Computed values

With LDA, we obtain for rhombohedral H2TaNbS6 (space group #146) a formation energy of -0.74 eV per atom.

With r2SCAN, we obtain for monoclinic Ni3Sn2Sb2 (space group #12) (uniaxial strain ε = +3% along [001]) a volume of 18.3 Å³ per atom.

Calculations on orthorhombic PbSnSbCl (space group #38) with SCAN (remark: doubtful: it includes the strain energy of another functional's geometry) yield a formation energy of -0.27 eV per atom.

Calculations on trigonal ScPO4 (scandium phosphate) (space group #152) (under 15 GPa) with PET-OMat-S (machine-learned potential) yield a volume of 9.8 Å³ per atom. As measured, ScPO4 (I41/amd) at ambient pressure has a volume of 10.50 Å³/atom (diffraction).

With PET-OMat-S (machine-learned potential), we obtain for trigonal Co2OTe (space group #156) (remark: doubtful: it relaxed to a cell whose proportions differ from the given one's by over 8%) an elastic constant C44 of 19.08 GPa, a Poisson's ratio (Hill average) of 0.380, a longitudinal speed of sound in a polycrystal of 3.732 km/s, a transverse speed of sound in a polycrystal of 1.639 km/s and an elastic Debye temperature of 212.9 K.

With SevenNet-l3i5 (machine-learned potential), we obtain for cubic YAuCu4 (space group #216) (biaxially strained by +4.5% in the (001) plane) an energy relative to the unstrained cell of 23.56 meV/atom and a mean in-plane stress, positive in tension of 5.115 GPa.

Calculations on 2H-silver with PET-OMat-S (machine-learned potential) yield a lowest optical phonon at the zone centre (negative if imaginary) of 65.85 cm⁻¹.

With PBEsol, we obtain for rhombohedral TlAuP2 (space group #160) (remark: without LO-TO splitting) a highest zone-center phonon of 287 cm⁻¹.

With PBEsol, we obtain for tetragonal Sr2TiHfO6 (space group #87) a volume of 12.6 Å³ per atom.

Calculations on rhombohedral ordered RuGe0.25Si0.75 (space group #146) (biaxially strained by +3% in the (11-20) plane) with HSEsol (remark: doubtful: the step to a band edge, which was taken from another method's bands, may not hold here) yield a calculated smallest direct gap of 0.492 eV.

Calculations on orthorhombic MgZn2Te3 (space group #44) (+3% biaxial strain in (001), no Poisson relaxation) with HSE06+D3(BJ)-ATM yield a calculated smallest direct gap of 2.161 eV.

Calculations on monoclinic Mn2Cu3 (space group #12) (biaxially strained by +1% in the (001) plane) with PBEsol yield a lattice constant a of 8.605 Å, a lattice constant b of 2.635 Å, a lattice constant c of 6.259 Å, a density of 8.296 g/cm³, a mean distance to the nearest neighbour of 2.528 Å and a shortest distance from Cu to its first shell of neighbours of 2.518 Å.

Calculations on orthorhombic TiWO5 (space group #38) (+2.4% biaxial strain in (010), no Poisson relaxation) with PBE (remark: doubtful) yield a shortest distance from W to its first shell of neighbours of 1.831 Å.

With PBE, we obtain for trigonal NiPO4 (nickel(III) phosphate) (space group #152) (remark: doubtful: the gap is so narrow that the bands may be inverted) an electron effective mass of 2.58 electron masses.

Calculations on tetragonal GdRu2Ge2 (space group #139) (lattice parameters set to GdRu2Si2 values) with r2SCAN yield a calculated band gap of 0.00 eV.

Calculations on orthorhombic TaSi (space group #65) with PBEsol yield a lowest optical phonon at the zone centre (negative if imaginary) of -92.48 cm⁻¹.